| crystal | symmetry | system | theory | remark | volume [Å³/atom] | lab value |
|---|---|---|---|---|---|---|
| Sc₄Si₅Ge₃ | Cm, monoclinic | - | PET-OMat-S (machine-learned potential) | - | 17.5 | - |
| CNAS (Ca₃Al₃Si₂NbO₁₄) | - | - | PBEsol | - | 11.8 | - |
| WZ GaAs | - | (11-20) plane strained biaxially by -1.5% | r²SCAN | - | 22.3 | unstrained GaAs (F-43m): volume 22.59 Å³/atom (diffraction) |
| TaNbV₂Se₆ | R3, rhombohedral | - | PBEsol | - | 19.5 | - |
| In₂Ga₅PSb₆ | R3m, rhombohedral | - | r²SCAN | - | 29.4 | - |
| IrMoO₅ | Amm2, orthorhombic | at p = 2 GPa | r²SCAN | - | 12.9 | - |
| Pd2Ni | P-3m1 | - | PET-OMat-S (machine-learned potential) | - | 14.0 | - |
| Hf₃Zr₃PtLi | R3, rhombohedral | - | PET-OMat-S (machine-learned potential) | - | 20.5 | - |
| Ta | Im-3m | +0.5% biaxial strain in the (111) plane | LAK | - | 19.1 | unstrained Ta (Im-3m): volume 18.01 Å³/atom (diffraction) |
| Zr3TiO8 | P-43m | at 7.5 GPa | HSE06 | - | 10.5 | - |
| Ge₂Bi₂Te₅ | Cm, monoclinic | (100) plane strained biaxially by +1.6% | HSE06 | - | 33.8 | - |
| Hf₅SSe₉ | P3m1, trigonal | - | r²SCAN+D3(BJ) | - | 24.9 | - |
| C₄H₁₂Sb₁₀S₈ | P-1, triclinic | at p = 2 GPa | rVV10 | - | 18.7 | - |
| V₃O | I-42m, tetragonal | - | PET-OMAD-S (machine-learned potential) | - | 11.1 | - |
| K₂AgCl | Cmcm, orthorhombic | - | GAM | - | 36.6 | - |
| R-phase NiTi | P-3, trigonal | +1% [0001] uniaxial strain | EAM (force field) | doubtful | 14.2 | unstrained NiTi (P-3): volume 13.66 Å³/atom (diffraction) |